Compound & Symmetry & Case & experiment & Theory & Result \\
\hline
YNiCuZn & R3m & +2% uniaxial strain along [11-20], other dimensions held & - & SOGGA11 & mean density of states in a window of roughly ±0.2 eV centred on EF 0.618 states/eV per atom; mean Fermi speed 4.885 10⁵ m/s; total energy per atom referenced to zero strain 2.231 meV/atom; applied uniaxial stress (σ > 0 for tension) 2.568 GPa \\
Mg4ZrTiFe2Rh8 & I4/mmm & - & - & PET-OMat-S (machine-learned potential) & lowest q = 0 optical phonon frequency ν_opt (minus sign if imaginary) 113.7 cm^-1 \\
LaPtGeSi & Cmcm & - & - & PBEsol & lowest q = 0 optical phonon frequency ν_opt (minus sign if imaginary) 56.07 cm^-1 \\
NbNi2Al5 & I4/mmm & - & - & MACE-MPA-0 (machine-learned potential) & formation energy from the elements -0.52 eV per atom \\
C6H14Fe2N4O4S2 & P-1 & - & - & HISS & computed electronic band gap 2.79 eV \\
Cd5Zn2Se3Te4 & R3m & - & - & PBEsol & compression modulus 48 GPa \\
wurtzite zinc oxide & P63mc & -2.4% biaxial strain in the (10-10) plane & unstrained ZnO (P63mc): volume = 11.90 Å³/atom (298 K, diffraction) & HSE06 & volume per atom 11.8 Å³ per atom \\
InScZnO4 & R3m & - & - & PBEsol & density 5.442 g/cm^3; ⟨dNN⟩ 2.029 Å; lattice constant a 3.401 Å; lattice constant c 26.43 Å; average of the 5 shortest interatomic distances from the Sc site 2.024 Å \\